First-principles data

r2SCAN meta-GGA predicts that KAl<sub>2</sub>VO<sub>6</sub> (potassium aluminum vanadium oxide) [C2/c] has a formation energy of -2.87 eV atom⁻¹.
r2SCAN meta-GGA predicts that Ti<sub>6</sub>IrSn<sub>2</sub> intermetallic [P-62m] has a formation energy of -0.48 eV atom⁻¹.
r2SCAN meta-GGA gives BaZrMoN<sub>4</sub> (barium zirconium molybdenum nitride) [P2<sub>1</sub>/m] a formation energy of -1.09 eV atom⁻¹.
r2SCAN meta-GGA predicts that RuRhCuSi (ruthenium rhodium copper silicide) [F-43m] has a formation energy of -0.39 eV atom⁻¹.
When GeS2 (P21/c) is measured, the formation enthalpy is -125 kJ/mol (at 298 K, by fluorine bomb calorimetry). r²SCAN+rVV10 gives delta-germanium disulphide a formation energy of -0.40 eV atom⁻¹.
r²SCAN+rVV10 predicts that Ba<sub>5</sub>Bi<sub>2</sub>P (barium bismuth phosphide) [C2/c] has a formation energy of -1.13 eV atom⁻¹.
r²SCAN+rVV10 gives BaIn2Te4 [I4/m] a formation energy of -0.87 eV atom⁻¹.
r2SCAN meta-GGA gives RbHS2O7 [P21/c] a formation energy of -1.52 eV atom⁻¹.
r2SCAN meta-GGA predicts that LaCoGe (lanthanum cobalt germanide) [Pnma] has a formation energy of -0.53 eV atom⁻¹.
r2SCAN meta-GGA predicts that CoCuGeS<sub>4</sub> [Imma] has a formation energy of -0.47 eV atom⁻¹.
In experiments on BaAl2O4 (P63), the formation enthalpy is -2324 kJ/mol (298 K, Kubaschewski's thermochemical tables). r2SCAN meta-GGA predicts that BaAl<sub>2</sub>O<sub>4</sub> (barium aluminum oxide) [P2<sub>1</sub>2<sub>1</sub>2<sub>1</sub>] has a formation energy of -3.33 eV atom⁻¹.
r²SCAN+U gives SrCuCo2F8 [Cmmm, orthorhombic] a formation energy of -2.63 eV atom⁻¹.